Q: What does r²SCAN+rVV10 give for spinel Cr2MnS4 (#227)?
A: The net magnetic moment μ is 0.86 μ_B/atom.
In experiments on it, the net moment is 0.176 μB/atom (roughly, in a non-collinear structure of the Yafet–Kittel type, at 1.8 K, by SQUID magnetometry, on a single crystal).

Task: estimate the r²SCAN+U result for Ba3Fe2O6 (#2).
Answer: net magnetic moment μ 0.00 μ_B/atom

Task: estimate the r²SCAN+rVV10 result for AsPm2S (#141) (remark: 4f moments left out).
Answer: net magnetic moment μ 0.00 μ_B/atom

Q: What does HSEsol give for K2PtS2 (#71)?
A: The net magnetic moment μ is 0.00 μ_B/atom.

Q: What does DFT-r2SCAN give for RuTeTh (#216)?
A: The net magnetic moment μ is 0.00 μ_B/atom.

Task: estimate the DFT-r2SCAN result for Al2Ti (#227).
Answer: net magnetic moment μ 0.00 μ_B/atom

Task: estimate the DFT-r2SCAN result for PtS2Ti (#166).
Answer: net magnetic moment μ 0.00 μ_B/atom

Task: estimate the DFT-r2SCAN result for CuO2Pd (#141).
Answer: net magnetic moment μ 0.00 μ_B/atom

Task: estimate the DFT-r2SCAN result for W2MnRuP4 (Pc).
Answer: net magnetic moment μ 0.00 μ_B/atom

Q: What does DFT-HSE06 give for CaHfN2 (#166)?
A: The net magnetic moment μ is 0.00 μ_B/atom.

Q: What does r²SCAN+U give for La2Mn6O9 (#148)?
A: The net magnetic moment μ is 0.00 μ_B/atom.

Q: What does DFT-r2SCAN give for Sc2NiAl (Fm-3m)?
A: The net magnetic moment μ is 0.00 μ_B/atom.

Task: estimate the DFT-r2SCAN result for Cu3LiO2 (#72).
Answer: net magnetic moment μ 0.00 μ_B/atom

Task: estimate the DFT-r2SCAN result for cubic perovskite SrCoO3 (Pm-3m).
Answer: net magnetic moment μ 0.57 μ_B/atom
Measurements on it find a saturation moment per atom of 0.5 μB (cubic perovskite).

Q: What does DFT-r2SCAN give for FeH6Mg3 (#194)?
A: The net magnetic moment μ is 0.00 μ_B/atom.

Task: estimate the DFT-r2SCAN result for NbNiP2 (#62).
Answer: net magnetic moment μ 0.00 μ_B/atom

Task: estimate the r²SCAN+rVV10 result for MgNi2Sn4 (I4/mcm).
Answer: net magnetic moment μ 0.00 μ_B/atom

Q: What does r²SCAN+U+rVV10 give for Cl7MoTc (#14)?
A: The net magnetic moment μ is 0.00 μ_B/atom.

Task: estimate the r²SCAN+U result for Mn2V4O13 (C2/m) (remark: the magnetic order is undecided).
Answer: net magnetic moment μ 0.42 μ_B/atom

Q: What does DFT-r2SCAN give for AgAlB4S8 (#5)?
A: The net magnetic moment μ is 0.00 μ_B/atom.

Task: estimate the DFT-r2SCAN result for AlMn3O6 (#33).
Answer: net magnetic moment μ 1.20 μ_B/atom

Task: estimate the DFT-HSE06 result for KAlSiO4 (P31c).
Answer: net magnetic moment μ 0.00 μ_B/atom

Task: estimate the DFT-r2SCAN result for O6ReSr2Tc (#148).
Answer: net magnetic moment μ 0.00 μ_B/atom

Q: What does r²SCAN+rVV10 give for MnSbSe2Br (Pnma)?
A: The net magnetic moment μ is 0.00 μ_B/atom.